We ran r²SCAN on a Pb substitutional on Pt (PbPt) (next to 5 Ge, 4 Ni and 1 Si) in Ni2Pt2SiGe3 (Pm) (1 in 8) and found that its lattice constant a is 5.491 Å, its b is 3.660 Å, its unit-cell parameter c is 6.064 Å, its average distance from the dopant site to its 10 nearest neighbors is 2.833 Å and its relative change in mean atomic volume is 3.907 %.
When an In substitutional on Sn (InSn) in half-Heusler hafnium nickel tin (F-43m) (1 in 8) is calculated with r²SCAN, the lattice constant a is 6.076 Å, the average distance from the dopant site to its 4 nearest neighbors is 2.653 Å and the relative change in mean atomic volume is 0.333 %.
We ran GGA-PBE on a Sb substitutional on Ni (SbNi) (site 2 of 2) in TiHfNi2O6 (R3) (1 in 8) and found that its lattice constant a is 5.261 Å, its unit-cell parameter c is 14.16 Å, its average distance from the dopant site to its 6 nearest neighbors is 2.261 Å and its relative change in mean atomic volume is 4.120 %.
When P substituting for N (next to 1 Ga and 3 In) in InGaN2 (P3m1) (1 in 18) is calculated with GGA-PBE, the lattice constant a is 3.426 Å, the unit-cell parameter c is 5.632 Å, the average distance from the dopant site to its 4 nearest neighbors is 2.351 Å and the relative change in mean atomic volume is 3.404 %.
When ZrCuSiAs (P4/nmm) is measured, a = 3.674, c = 9.571 Å. We ran GGA-PBEsol on ZrCuSiAs (P4/nmm) and found that its lattice constant a is 3.639 Å and its unit-cell parameter c is 9.515 Å.
When an In substitutional on Cd (InCd) in SnCd4SiO8 (F-43m) (12.5% In) is calculated with GGA-PBE, the lattice constant a is 9.075 Å, the average distance from the dopant site to its 6 nearest neighbors is 2.255 Å and the relative change in mean atomic volume is 0.566 %.
When Sn3SeTe2 (C2/m) is calculated with r²SCAN, the lattice constant a is 7.657 Å, the b is 13.29 Å, the unit-cell parameter c is 7.655 Å, the density ρ is 6.246 g/cm^3, the avg. NN distance r_NN is 3.074 Å and the β angle of the conventional unit cell is 109.6 degrees.
We ran GGA-PBEsol on an Au substitutional on Ir (AuIr) (site 1 of 2) in Co5Ir3 (Fmm2) (under -3.6% of biaxial strain in the (100) plane ({11-20} on the underlying hexagonal axes), 16.7% Au) and found that its lattice constant a is 5.450 Å, its b is 7.999 Å, its unit-cell parameter c is 8.534 Å, its average distance from the dopant site to its 12 nearest neighbors is 2.582 Å and its relative change in mean atomic volume is 1.584 %.
As measured, Pd (Fm-3m) has a = 3.891 Å and a density of 12.02 g/cm³ (wrought metal). When fcc palladium is calculated with GGA-PBE, the lattice constant a is 3.941 Å, the density ρ is 11.55 g/cm^3, the avg. NN distance r_NN is 2.787 Å and the average distance between Pd and its 12 nearest neighbours is 2.787 Å.
When PbCdSeTe (R3m) is calculated with GGA-PBE, the lattice constant a is 4.364 Å, the unit-cell parameter c is 21.29 Å, the density ρ is 7.466 g/cm^3, the avg. NN distance r_NN is 3.008 Å and the shortest nearest-neighbor distance is 2.930 Å.
When a Zn substitutional on In (ZnIn) in InBP2 (R3m) (25% Zn) is calculated with GGA-PBE, the lattice constant a is 3.581 Å, the unit-cell parameter c is 18.91 Å, the average distance from the dopant site to its 4 nearest neighbors is 2.338 Å and the relative change in mean atomic volume is -5.526 %.
Experiment gives ZnS (P63mc) a = 3.82, c = 12.48 Å (4H). We ran GGA-PBEsol on 4H-zinc sulfide (P63mc) and found that its lattice constant a is 3.785 Å and its unit-cell parameter c is 12.39 Å.
We ran GGA-PBEsol on Cd2ZnS2Se (Imm2) and found that its lattice constant a is 4.069 Å, its b is 12.16 Å, its unit-cell parameter c is 5.795 Å, its density ρ is 5.019 g/cm^3, its avg. NN distance r_NN is 2.410 Å and its shortest nearest-neighbor distance is 2.319 Å.
When VTa2CN2 (P3m1) is calculated with GGA-PBE, the lattice constant a is 2.934 Å, the unit-cell parameter c is 8.426 Å, the density ρ is 11.98 g/cm^3, the avg. NN distance r_NN is 2.179 Å and the average distance between V and its 6 nearest neighbours is 2.151 Å.
When a Cd substitutional on In (CdIn) in InS (indium monosulfide) (Pnnm) (1 in 16) is calculated with r²SCAN, the lattice constant a is 4.503 Å, the b is 10.80 Å, the unit-cell parameter c is 3.979 Å, the average distance from the dopant site to its 4 nearest neighbors is 2.647 Å and the relative change in mean atomic volume is -2.612 %.
We ran PBE+D3(BJ) on Sb substituting for S (next to 1 Mo and 2 W) in WMoSSe3 (Cm) (1 in 4) and found that its lattice constant a is 25.79 Å, its b is 3.274 Å, its unit-cell parameter c is 5.665 Å, its average distance from the dopant site to its 3 nearest neighbors is 2.729 Å and its relative change in mean atomic volume is 1.208 %.
We ran GGA-PBEsol on a (001) film of Hf2Au (about 12 Å thick) and found that its lattice constant a is 3.206 Å, its avg. NN distance r_NN is 2.912 Å and its thickness between the outermost atoms is 9.331 Å.
We ran GGA-PBEsol on a Cd substitutional on Al (CdAl) (next to 6 Al, 2 Ir and 6 Pt) in Al4NiPt2Ir (Pmm2) (25% Cd) and found that its lattice constant a is 2.916 Å, its b is 4.361 Å, its unit-cell parameter c is 9.043 Å, its average distance from the dopant site to its 14 nearest neighbors is 2.937 Å and its relative change in mean atomic volume is 6.414 %.
We ran LDA on TiTaGe2 (Amm2) and found that its lattice constant a is 8.325 Å, its b is 3.018 Å, its unit-cell parameter c is 5.009 Å, its density ρ is 9.873 g/cm^3, its avg. NN distance r_NN is 2.676 Å and its shortest nearest-neighbor distance is 2.662 Å.
We ran GGA-PBE on ZrHfSi4 (Pmma) and found that its lattice constant a is 3.671 Å, its b is 3.693 Å, its unit-cell parameter c is 14.70 Å, its density ρ is 6.367 g/cm^3, its avg. NN distance r_NN is 2.578 Å and its shortest nearest-neighbor distance is 2.411 Å.
When TeSe5 (P1) is calculated with GGA-PBEsol, the lattice constant a is 4.072 Å, the b is 6.628 Å and the unit-cell parameter c is 6.654 Å.
When a Pb substitutional on Al (PbAl) (site 2 of 4) in Al4TaTi (Amm2) (1 in 24) is calculated with GGA-PBEsol, the lattice constant a is 4.009 Å, the b is 3.904 Å, the unit-cell parameter c is 12.23 Å, the average distance from the dopant site to its 12 nearest neighbors is 2.893 Å and the relative change in mean atomic volume is 1.803 %.
We ran GGA-PBE on Au substituting for Ag in MgAg (P4/mmm) (under +1.5% of biaxial strain in the (001) plane, 1 in 16) and found that its lattice constant a is 3.383 Å, its unit-cell parameter c is 3.271 Å, its average distance from the dopant site to its 14 nearest neighbors is 3.084 Å and its relative change in mean atomic volume is -0.203 %.
We ran r²SCAN on NaReO4 (C2/c) and found that its lattice constant a is 7.545 Å, its b is 11.58 Å and its unit-cell parameter c is 5.335 Å.
We ran PBE+D3(BJ) on SnSSe (C2/m) and found that its lattice constant a is 13.48 Å, its b is 3.757 Å, its unit-cell parameter c is 6.489 Å, its density ρ is 5.255 g/cm^3, its avg. NN distance r_NN is 2.636 Å and its β angle of the conventional unit cell is 117.9 degrees.
We ran r²SCAN on a Zr substitutional on Y (ZrY) (site 1 of 3) in Y3LaO6 (P3m1) (1 in 12) and found that its lattice constant a is 3.719 Å, its unit-cell parameter c is 11.80 Å, its average distance from the dopant site to its 4 nearest neighbors is 2.123 Å and its relative change in mean atomic volume is -0.868 %.
As measured, RuTaSb (F-43m) has a = 6.135 Å (experimental value quoted from Evers et al.). We ran GGA-PBEsol on half-Heusler RuTaSb and found that its lattice constant a is 6.123 Å.
We ran r²SCAN on AlInN2 (Cm) and found that its lattice constant a is 12.19 Å, its b is 3.306 Å, its unit-cell parameter c is 7.921 Å and its β angle of the conventional unit cell is 105.1 degrees.
As measured, GaSe (P63/mmc) has a = 3.755 Å (β (GaS type), β assignment uncertain) and a density of 5.03 g/cm³ (hexagonal). When 2H β-gallium selenide is calculated with PBE+D3(BJ), the lattice constant a is 3.770 Å, the unit-cell parameter c is 15.94 Å, the density ρ is 5.034 g/cm^3, the avg. NN distance r_NN is 2.460 Å and the mean interlayer d-spacing is 7.970 Å.
When a Sn substitutional on Al (SnAl) (site 1 of 2) in Al5InN6 (P31m) (1 in 15) is calculated with r²SCAN, the lattice constant a is 5.553 Å, the unit-cell parameter c is 5.154 Å, the average distance from the dopant site to its 4 nearest neighbors is 2.133 Å and the relative change in mean atomic volume is 3.080 %.
We ran GGA-PBE on a Cd substitutional on In (CdIn) in GaInNAs (R3m) (1 in 7) and found that its lattice constant a is 3.786 Å, its unit-cell parameter c is 18.93 Å, its average distance from the dopant site to its 3 nearest neighbors is 2.376 Å and its relative change in mean atomic volume is -0.223 %.
Experiment gives BaZrS3 (Pnma) a = 7.06, b = 9.981, c = 7.025 Å (on the paper's own axes). When perovskite barium zirconium sulfide is calculated with GGA-PBE, the lattice constant a is 7.158 Å, the b is 10.04 Å, the unit-cell parameter c is 7.038 Å, the density ρ is 4.264 g/cm^3, the avg. NN distance r_NN is 2.677 Å and the shortest nearest-neighbor distance is 2.550 Å.